First-principles data

Formula, Symmetry, Case, measured, Functional, Remark, Result
CuMn3Ni4, Fmm2, -, -, PBEsol, doubtful, ΔH_f 0.0 eV per atom
dicobalt carbide, Pnnm, -1.5% biaxial strain in the (001) plane, -, r²SCAN, -, maximum distance from C to its first-shell neighbors 1.887 angstrom; out-of-plane strain ε_⊥ for the (001) orientation 1.367 %
Al4HfO10Ti, Amm2, -, -, BEEF-vdW, -, ΔH_f -3.1 eV per atom
H6PdRb2, Fm-3m, "+1.6% uniaxial strain along [110], other dimensions held", -, r²SCAN, without LO-TO splitting, top zone-centre optical mode 1964 1/cm
CTiV, P3m1, 3 + 3 superlattice, -, PBEsol, -, ΔH_f -0.6 eV per atom
scandium(III) oxide, Pbcn, on the lattice of In2O3, unstrained Sc2O3 (Ia-3): band gap = 5.7 eV, PBEsol, -, calculated E_g 3.5 eV
F6SnSr, Fm-3m, -, -, GLLB-SC, doubtful, harmonic mean of the directional hole effective masses 1.430 m₀
AlFrO2, Fd-3m, -, -, AM05, -, average volume per atom 17 Å^3/atom
Al2NiPt, Fm-3m, -, -, HSE06, -, elastic stiffness c44 99.81 GPa; ν_H 0.376
Au2Li2S4Ti, I-42m, -, -, PBEsol, -, average volume per atom 20 Å^3/atom
BaIrRh, Imma, -, -, PBEsol, -, bulk elastic modulus 132 GPa
Cs4Sn3PbSb4, P3m1, -, -, r²SCAN, -, harmonic mean of the directional hole effective masses 0.245 m₀; highest Gamma-point phonon wavenumber of the calculated cell 160.4 1/cm; CsSnSb–CsPbSb mixing energy (P3m1 endmembers as reference) 0.704 meV atom⁻¹
Au2Mo3V3, R32, -, -, PBEsol, -, average volume per atom 15 Å^3/atom
Hf3Nb5Ru4, I4/mmm, -, -, vdW-DF, -, electronic DOS in a window of about ±0.4 eV centered on the Fermi energy 0.830 states/eV per atom
HgSe2Zn, I-42d, at 4.5 GPa, -, PBEsol, -, lowest zone-center optical phonon frequency (negative if imaginary) 18.35 1/cm
GeSn, P-6m2, -, -, LDA, -, average volume per atom 27 Å^3/atom
Ti2NAs, P63/mmc, -, -, PET-OMat-S (machine-learned potential), -, average volume per atom 13 Å^3/atom
HfIn2N2, Pm, -, -, r²SCAN+D3(BJ), -, electronic DOS in a window of about ±0.4 eV centered on the Fermi energy 0.216 states/eV per atom; highest Gamma-point phonon wavenumber of the calculated cell 659.8 1/cm
cubic perovskite BaNbO3, Pm-3m, -, volume = 13.18 Å³/atom (diffraction), r²SCAN, -, average volume per atom 14 Å^3/atom
SrAu5, F-43m, -, -, HSE06, -, ΔH_f -0.4 eV per atom
2H-niobium disulphide, P63/mmc, "+3% uniaxial strain along [11-20], other dimensions held", "unstrained NbS2 (3-layer polytype, R3m): highest zone-centre phonon = 450 cm⁻¹ (Raman spectroscopy)", GFN1-xTB (tight binding), doubtful: it relaxed to a cell whose proportions differ from the given one's by over 8%; without LO-TO splitting, top zone-centre optical mode 338 1/cm
Bi6O8S, R-3, -, -, optPBE-vdW, -, ΔH_f -1.3 eV per atom
Bi2O8SbV, I-4, -, -, r²SCAN, -, mass per unit volume 7.524 g/cm^3; ⟨d_NN⟩ 1.909 angstrom; a 5.244 angstrom; unit-cell edge length c 11.54 angstrom; avg. distance from V to its 4 NNs 1.732 angstrom; avg. distance from Sb to its 4 NNs 1.888 angstrom
GeSc2Te, R3m, -, -, HSE06, -, electronic DOS in a window of about ±0.2 eV centered on the Fermi energy 0.118 states/eV per atom